Calculated properties

Zr3Ti6CN2 in No. 12
functional: LDA
volume per atom: 14.6 Å3/atom

Ta-Ru compound TaRu in No. 129
functional: AM05
volume per atom: 15.6 Å3/atom
observed: TaRu (P4/mmm): volume = 15.79 Å³/atom (diffraction)

Hf-Sc-Cu compound HfScCu in No. 123
functional: PET-OMat-S (machine-learned potential)
lowest q = 0 optical phonon frequency ν_opt (minus sign if imaginary): 56.93 1/cm

Cr-Pb compound CrPb2 in No. 180
functional: AM05
remark: not the ground state
magnetization M: 1.40 μB/atom

NH4At in Imm2
functional: r2SCAN+D3(BJ)
ΔE_f: -0.49 eV per atom

Sr2Au3Ge in R-3m, -0.75% biaxial strain in the (0001) plane
functional: HISS
lowest q = 0 optical phonon frequency ν_opt (minus sign if imaginary): 20.43 1/cm

IrCo3Al4 in P4/mmm
functional: mBEEF
DOS within ~0.2 eV of E_F: 0.419 states/eV per atom

Hf3TiC2Ge2 in P3m1
functional: PBEsol
remark: doubtful
DOS within ~0.2 eV of E_F: 0.346 states/eV per atom